1. HfS2, sheet, on the lattice of TiS2: GGA-PBE computed band gap 0.4 eV
2. TaWMoAl [F-43m]: GGA-PBE volume 16 Å³ per atom
3. Al₃B₅As₈ [Pm], at a pressure of 4 GPa: LDA density of states within about 0.4 eV of the Fermi level 0.180 states/eV per atom
4. PbCdSSe [Pmm2]: PET-OMat-S (machine-learned potential) volume 28 Å³ per atom
5. In₅AlP₆ [P-4m2]: WC computed band gap 1.0 eV
6. ordered PtS₀.₅Se₁.₅, two-dimensional (2D) nanosheet: GGA-PBEsol (remark: doubtful) ionization energy 5.9 eV
7. HfGeO₄ [Cmmm], -1% equibiaxial strain in (001): LAK hole mass (harmonic mean over directions) 1.677 m_e, energy relative to the unstrained cell 3.843 meV/atom, mean in-plane stress, positive in tension -4.516 GPa
8. ordered GeS₀.₅Se₀.₅ [Pmc2₁]: rev-vdW-DF2 computed band gap 0.9 eV; vs experiment: GeS0.5Se0.5 (alloy, Pnma): band gap 1.28 eV (optical absorption)